cubic Zr₃Pt₃Sb₄ (#220) was studied in r2SCAN meta-GGA, where its D_calc equals 10.60 g/cm³, its E_compound − E_competing phases equals 64 meV atom⁻¹ and its crystal binding energy relative to isolated atoms equals 5.34 eV per atom.
monoclinic K₂CdO₂ (#15) was studied in G0W0 with spin-orbit coupling, where its computed bandgap energy equals 3.2 eV.
Within r2SCAN meta-GGA, LiP3H2 (Cc) is found to have a D_calc of 1.69 g/cm³, an E_compound − E_competing phases of 24 meV atom⁻¹ and a crystal binding energy relative to isolated atoms of 2.97 eV per atom.
Within rev-vdW-DF2, hexagonal arsenic pentafluoride (AsF₅) (#194) is found to have a mean atomic volume of 15 Å^3/atom. When it is measured, the volume is 15.42 Å³/atom (diffraction).
triclinic Rb₂Os₂O₉ (#2) was studied in r2SCAN meta-GGA, where its O₂ release energy equals 1.05 eV per molecule and its weight fraction released as O₂ in the first step equals 2.3 %.
the monoclinic PbSnP₄N₈ (0 1 1) surface (#7) was studied in r2SCAN+rVV10 (remark: may be polar), where its γ_surf equals 1.4 J/m2.
The (011) surface of Sb2SeBr4 (P1) was studied in r2SCAN+rVV10, where its γ_surf equals 0.2 J/m2.
monoclinic FeNiAs (#6) was studied in r2SCAN meta-GGA, where its D_calc equals 8.16 g/cm³, its E_compound − E_competing phases equals 73 meV atom⁻¹ and its DOS at the Fermi level equals 0.29 per eV per atom.
rhombohedral LiScTe₂ (#166) was studied in HSE06 hybrid DFT, where its computed smallest direct gap equals 2.07 eV.
orthorhombic Cu₆GaGe (#25) was studied in r2SCAN meta-GGA, where its bulk modulus equals 147 GPa.
Within r2SCAN meta-GGA, orthorhombic SnGe₂Si (#33) is found to have a ΔH_f of 0.0 eV per atom.
Within DFT-LDA, hexagonal Zr₂Os₃Ga (#194) is found to have a G of 48 GPa and a tensile modulus of 135 GPa.
NaSr3SiS3 (Pban) was studied in r2SCAN meta-GGA, where its computed bandgap energy equals 1.2 eV.
Within r2SCAN meta-GGA, rhombohedral Sc₃O (#166) is found to have a D_calc of 3.31 g/cm³, a crystal binding energy relative to isolated atoms of 5.25 eV per atom and a DOS at the Fermi level of 0.479 per eV per atom.
Sc6WN8 (Fmm2) was studied in r2SCAN meta-GGA, where its ΔH_f equals -1.8 eV per atom.
Within r2SCAN meta-GGA, the (211) surface of HoPd2Si (Pnma) is found to have a γ_surf of 1.5 J/m2.
Within RPBE, the orthorhombic Dy₂Ni₂Sn (1 1 2) surface (#71) is found to have a DFT-RPBE adsorption energy E_ads of N of -0.55 eV.
Within r2SCAN meta-GGA, the tetragonal Cu₄Te₂SI (1 1 2) surface (#121) (slab: large) is found to have a meta-GGA (r2SCAN) adsorption energy for *H of -0.59 eV, a r²SCAN adsorption energy of OOH of 4.13 eV and a ΔE(H*) − ΔE(OOH*) computed with r2SCAN of -4.73 eV.
tetragonal CdF₂·2H₂O (#119) was studied in r2SCAN+D4, where its G equals 20 GPa and its tensile modulus equals 53 GPa.
tetragonal Li₂Hg₃Cd₆SnTe₄Se₈ (#81) was studied in G0W0 with spin-orbit coupling, where its computed bandgap energy equals 1.3 eV.
tetragonal strontium diazenide (SrN₂) (#139) was studied in r2SCAN+rVV10, where its D_calc equals 4.21 g/cm³, its E_compound − E_competing phases equals -204 meV atom⁻¹ and its crystal binding energy relative to isolated atoms equals 4.58 eV per atom.
CaCeAlGeO6 (R3) was studied in the Hubbard-I limit (on PBEsol, with multiplets scaled to measurement), where its Hubbard-I f-ion valence equals 3 and its VB → f electron transfer energy in the Hubbard-I limit equals 6.7 eV.
Within r2SCAN meta-GGA, the tetragonal Cs₈(NO₂)(N₃)₇ (1 0 0) surface (#101) is found to have a γ_surf of 0.2 J/m2.
triclinic GdSb₁₇As₆TeS₃₅ (#1) was studied in HSE06 hybrid DFT, where its computed bandgap energy equals 1.9 eV.